{"formula": "K2GeF2Cl4", "sg": "I4/mmm", "xc": "DFT (r2SCAN)", "mean atomic volume [Å³/atom]": 23.2}
{"formula": "rhombohedral AlCl3", "sg": "R-3", "case": "at 1.5 GPa", "xc": "rVV10", "mean atomic volume [Å³/atom]": 21.1, "experiment": "AlCl3 (C2/m) at ambient pressure: volume = 22.09 Å³/atom (diffraction)"}
{"formula": "NiAg5", "sg": "Cmmm", "xc": "DFT-PBEsol", "mean atomic volume [Å³/atom]": 15.6}
{"formula": "rhombohedral SiGe", "sg": "R3", "xc": "BLYP", "mean atomic volume [Å³/atom]": 21.7}
{"formula": "orthorhombic BaSi2", "case": "+1% uniaxial strain along [001]", "xc": "DFT-PBEsol", "mean atomic volume [Å³/atom]": 27.9, "experiment": "unstrained BaSi2 (Pnma): volume = 29.03 Å³/atom (diffraction)"}
{"formula": "rhombohedral Mo2BaK2O8", "sg": "R-3m", "xc": "DFT (r2SCAN)", "mean atomic volume [Å³/atom]": 17.1}
{"formula": "rhombohedral In6AuAg2Ni3", "sg": "R-3", "xc": "PET-OMat-S (machine-learned potential)", "mean atomic volume [Å³/atom]": 20.6}
{"formula": "tetragonal SnBe2GeAs4", "sg": "I-4", "case": "-1% biaxial strain in the (001) plane", "xc": "PET-OMat-S (machine-learned potential)", "mean atomic volume [Å³/atom]": 21.3}
{"formula": "trigonal InCdTlCl6", "sg": "P312", "xc": "DFT (r2SCAN)", "mean atomic volume [Å³/atom]": 30.5}
{"formula": "tetragonal TiHfGe2O8", "sg": "I-4", "case": "at 4 GPa", "xc": "vdW-DF3-opt1", "mean atomic volume [Å³/atom]": 9.7}
{"formula": "CoGa2S4", "sg": "I-4", "xc": "MACE-MPA-0 (machine-learned potential)", "mean atomic volume [Å³/atom]": 20.7}
{"formula": "trigonal SnTiHfO6", "sg": "P312", "case": "at 1.5 GPa", "xc": "DFT-PBEsol", "mean atomic volume [Å³/atom]": 11.3}
{"formula": "rhombohedral GaIn3N4", "sg": "R3m", "xc": "DFT-PBEsol", "mean atomic volume [Å³/atom]": 14.5}
{"formula": "In2Al2AsP3", "sg": "P3m1", "xc": "PET-MAD-S 1.6+D3(BJ) (machine-learned potential)", "mean atomic volume [Å³/atom]": 23.3}
{"formula": "orthorhombic Ca8N2Sb2TeSe", "sg": "Amm2", "xc": "DFT-PBEsol", "mean atomic volume [Å³/atom]": 24.7}
{"formula": "tetragonal ZnMg2Ba3", "sg": "P4/mmm", "xc": "hybrid DFT (HSE06)", "mean atomic volume [Å³/atom]": 39.6}